Q: What does GGA-PBEsol give for CaMg5Bi4 (P-3m1)?
A: The lowest Γ-point phonon frequency excluding acoustic modes (imaginary reported as negative) is 33.06 cm^-1, the mean κ_lat (T = 300 K) is 1.516 W m⁻¹ K⁻¹, the lattice thermal conductivity perpendicular to the c axis at 300 K is 1.399 W m⁻¹ K⁻¹, the c-axis lattice thermal conductivity at 300 K is 1.748 W m⁻¹ K⁻¹ and the mean κ_lat of the monoisotopic crystal at T = 300 K is 1.521 W m⁻¹ K⁻¹.

Q: What does PET-OMAD-S (machine-learned potential) give for Cu4TiS4 (I-42m)?
A: The ΔE_f is -0.66 eV atom⁻¹.

Task: estimate the GGA-PBEsol result for Ca3In6BiSb2 (C2/m).
Answer: ΔE_f -0.44 eV atom⁻¹

Q: What does PET-OMat-S (machine-learned potential) give for B2AsN (P-4m2) (pressure: 4 GPa) (remark: without LO-TO splitting)?
A: The top zone-centre optical mode is 819 cm^-1.

Task: estimate the DFT-LDA result for Sr2NiAuN (P4/mmm).
Answer: ΔE_f -0.76 eV atom⁻¹

Task: estimate the PET-OMat-S (machine-learned potential) result for Cd6TeS5 (P1).
Answer: transverse elastic wave velocity in the polycrystal 1.966 km s⁻¹ and Debye temperature derived from elastic moduli 225.8 K

Q: What does SevenNet-l3i5 (machine-learned potential) give for BaHfSb2 (C2/m)?
A: The Γ-point frequency of the computational cell's topmost phonon branch is 124.7 cm^-1.

Q: What does HSE give for MoRhPt (I4mm)?
A: The density of states within about 0.2 eV of the Fermi energy is 0.615 states/eV per atom and the average band velocity magnitude at E_F is 6.102 10⁵ m/s.

Q: What does HSE give for K2NaInBr4 (P2/m) (remark: without LO-TO splitting)?
A: The top zone-centre optical mode is 140 cm^-1.

Q: What does LDA+SOC give for KIrS2 (R-3m)?
A: The harmonic average of the effective mass of holes over crystal directions is 0.947 m_0.

Task: estimate the HISS+SOC result for SrPbZnO2ICl (Cm).
Answer: calculated band gap 3.46 eV

Q: What does evGW@r²SCAN give for TiRhAs (F-43m) (+2% uniaxial strain along [111])?
A: The calculated band gap is 1.31 eV.

Q: What does GGA-PBEsol give for PtCu3Ag2 (P-3m1) (on the lattice of NiCu3Ag2)?
A: The lowest Γ-point phonon frequency excluding acoustic modes (imaginary reported as negative) is 48.98 cm^-1.

Q: What does r²SCAN give for InGa5Al2Sb8 (R3m)?
A: The lowest Γ-point phonon frequency excluding acoustic modes (imaginary reported as negative) is 23.34 cm^-1, the mean κ_lat (T = 300 K) is 17.11 W m⁻¹ K⁻¹, the lattice thermal conductivity perpendicular to the c axis at 300 K is 19.87 W m⁻¹ K⁻¹, the c-axis lattice thermal conductivity at 300 K is 11.60 W m⁻¹ K⁻¹ and the mean κ_lat of the monoisotopic crystal at T = 300 K is 17.39 W m⁻¹ K⁻¹.

Q: What does optB88-vdW give for HfZrTiS6 (P312) (with the lattice vectors of HfZrTiSe6)?
A: The calculated lowest direct bandgap is 1.073 eV.

Task: estimate the non-SCC DFTB (tight binding) result for gamma-Si3N4 ((111) biaxial strain, ε = +3%).
Answer: volume per atom 9.8 Å^3/atom
In the lab, unstrained Si3N4 (P63/m) shows a volume of 10.39 Å³/atom (150 K, diffraction).

Task: estimate the r²SCAN result for ZrPtNi4 (F-43m) (pressure: 7.5 GPa).
Answer: a 6.654 angstrom, ρ_calc 11.75 g cm⁻³, average nearest-neighbour interatomic distance 2.477 angstrom, shortest Pt nearest-neighbour distance 2.757 angstrom, maximum first-shell Pt–neighbour separation r_max 2.881 angstrom and relative volume change -3.106 %

Task: estimate the r²SCAN+rVV10 result for TaWSe3Te (P3m1) (+3% biaxial (0001) strain at constant perpendicular cell length).
Answer: density of states within about 0.2 eV of the Fermi energy 0.463 states/eV per atom, strain energy E_s 25.02 meV per atom and average in-plane stress (σ_xx + σ_yy)/2 (tensile > 0) 5.643 GPa

Task: estimate the evGW0@r²SCAN result for Al2CTe (I-42d).
Answer: calculated lowest direct bandgap 1.456 eV

Task: estimate the r²SCAN result for In4Al2NSbAs4 (Pm).
Answer: lowest Γ-point phonon frequency excluding acoustic modes (imaginary reported as negative) 35.83 cm^-1

Task: estimate the HSE result for TaTi5Rh2 (P-4m2) (remark: doubtful: it includes the strain energy of another functional's geometry).
Answer: ΔE_f -0.45 eV atom⁻¹

Q: What does GGA-PBEsol give for Pb2Sn2SSe3 (Pmm2)?
A: The ΔE_f is -0.49 eV atom⁻¹.

Task: estimate the r²SCAN result for Mg2In3GaO8 (R-3m) (-1.2% biaxial strain in the (11-20) plane).
Answer: out-of-plane strain normal to (11-20) 1.017 %

Task: estimate the r²SCAN result for Zr2VWCo2Si4 (C222).
Answer: volume per atom 15.0 Å^3/atom